First-principles data

| compound | symmetry | system | experiment | functional | remark | highest phonon wavenumber at q = 0 (without LO–TO splitting) [cm-1] |
|---|---|---|---|---|---|---|
| VCo | P21/m | - | - | r²SCAN | without LO-TO splitting | 313 |
| H2ScBr5 | P1 | - | - | HSE06+D3(BJ) | without LO-TO splitting | 1746 |
| InGa2AlSb4 | R3m | - | - | GGA-PBEsol | without LO-TO splitting | 313 |
| MgZn4Se2Te3 | R3m | uniaxial strain ∥ [1-100]: +2%, transverse dimensions constant | - | r²SCAN | without LO-TO splitting | 296 |
| rocksalt GaTe | Fm-3m | +1.5% biaxial strain parallel to (001) | unstrained GaTe (monoclinic layered, C2/m): highest zone-centre phonon = 283 cm⁻¹ (single crystal, 300 K, micro-Raman) | r²SCAN | without LO-TO splitting | 94 |
| Ge5Sn3 | R3m | - | - | MACE-MPA-0 (machine-learned potential) | without LO-TO splitting | 218 |
| Ca3VN3 | Cmcm | - | - | r²SCAN | without LO-TO splitting | 776 |
| fluorite-type PtIn2 | - | - | - | r²SCAN | without LO-TO splitting | 137 |
| Mg3Hf3NiPd5 | Cmm2 | at 8 GPa | - | GGA-PBEsol | without LO-TO splitting | 307 |
| GaAl2N3 | I-4m2 | external pressure of 6 GPa | - | GGA-PBEsol | without LO-TO splitting | 790 |
| LaLu2F3At6 | Cm | - | - | HSE06+D3(BJ) | without LO-TO splitting | 289 |
| Sn3C2Ge | Imm2 | - | - | r²SCAN | without LO-TO splitting | 571 |